DFT results

- Ca$_3$PbSe$_4$ (Pm$\bar{3}$m, No. 221): DFT-r2SCAN (remark: doubtful: it includes the strain energy of another functional's geometry) heat of formation -1.90 eV atom⁻¹
- hexagonal lanthanum tribromide (P6$_3$/m, No. 176): HSE06@PBE theoretical smallest valence-to-conduction band gap at the same k-point 5.536 eV [lab value: band gap 5.9 eV]
- L12 ScGa3 (Pm-3m): DFT-PBEsol density ρ 6.358 g/cm³, ⟨d$_{NN}$⟩ 2.863 angstrom, a-axis length 4.049 angstrom, average Ga-site bond length (12 nearest neighbors) 2.863 angstrom [lab value: a = 4.092 Å (cubic AuCu3-type, powder X-ray diffraction)]
- In2GaAs2Sb (I-4m2): DFT-PBEsol B$_0$ 53 GPa
- ordered NaI$_{0.25}$Br$_{0.75}$ (Pm$\bar{3}$m, No. 221): TPSS heat of formation -1.59 eV atom⁻¹
- ordered Ge$_{0.25}$Si$_{0.75}$ (P3m1, No. 156), [0001] axis strained uniaxially by -1.5%: DFT-PBE theoretical smallest valence-to-conduction band gap at the same k-point 0.641 eV
- Rb$_3$TaO$_8$ (I$\bar{4}$2m, No. 121): PET-OMAD-S (machine-learned potential) lowest optical phonon frequency at Γ (imaginary shown as negative) 32.87 1/cm
- beryllium difluoride (BeF$_2$) (P6$_2$22, No. 180): DFT-r2SCAN E − E(P3121) 8.39 meV per atom
- matlockite-type SrFI: DFT-PBEsol theoretical smallest valence-to-conduction band gap at the same k-point 4.314 eV
- KNa$_2$Sb (Fm$\bar{3}$m, No. 225), pressure: 6 GPa: PBE0@PBE theoretical smallest valence-to-conduction band gap at the same k-point 3.127 eV [lab value: KNa2Sb (cubic, Fm-3m): band gap 1.0 eV (p-type photocathode)]
- TiRhCoAl (P4mm, No. 99): MACE-MPA-0 (machine-learned potential) B$_0$ 190 GPa
- ordered In$_{0.25}$Al$_{0.75}$P (R3m, No. 160): B3LYP theoretical smallest valence-to-conduction band gap at the same k-point 3.293 eV
- Ge3Si (P-4m2): DFT-r2SCAN heat of formation 0.01 eV atom⁻¹
- YAlN$_2$ (P3m1, No. 156): DFT (LDA) effective mass of electrons 0.25 m_0
- vacancy-ordered double perovskite cesium hexaiodotellurate(IV), pressure: 2 GPa: DFT-r2SCAN theoretical smallest valence-to-conduction band gap at the same k-point 1.730 eV
- lithium fluoride (LiF) (Fm$\bar{3}$m, No. 225), pressure: 6 GPa: DFT-PBEsol (remark: without LO-TO splitting) highest optical phonon frequency at Γ 366 1/cm [lab value: LiF (Fm-3m) at ambient pressure: highest zone-centre phonon 305.2 cm⁻¹]
- TiMoN$_2$ (Imm2, No. 44), -0.8% (001) biaxial strain: DFT-PBEsol B$_0$ 360 GPa
- alpha-elemental boron (R$\bar{3}$m, No. 166), -2% (0001) biaxial strain: DFT-PBEsol (remark: without LO-TO splitting) highest optical phonon frequency at Γ 1210 1/cm
- Cu2CdSnTe4 (I-42m): DFT-HSE06 theoretical smallest valence-to-conduction band gap at the same k-point 0.337 eV
- B2 RuGa: PET-OMAD-S (machine-learned potential) atomic volume 13.3 A^3/atom [lab value: volume 13.64 Å³/atom (diffraction)]
- cubic diamond (carbon), -1% (001) biaxial strain: PET-OMAD-S+D3(BJ) (machine-learned potential) atomic volume 5.5 A^3/atom [lab value: unstrained C (Fd-3m): volume 5.67 Å³/atom (313 K, diffraction)]
- cubic trirubidium antimonide: DFT-r2SCAN atomic volume 43.3 A^3/atom
- RuCu (P$\bar{6}$m2, No. 187): DFT-r2SCAN bulk resistivity × MFP, basal plane 4.251 10⁻¹⁶ Ω m², ρ$_0$ × λ (∥ c) 6.218 10⁻¹⁶ Ω m²
- TiMoN (I4$_1$md, No. 109), lattice fixed to that of TiMoC: DFT-PBE density of electronic states g(E) within roughly 0.2 eV on either side of the Fermi level 0.880 states/eV per atom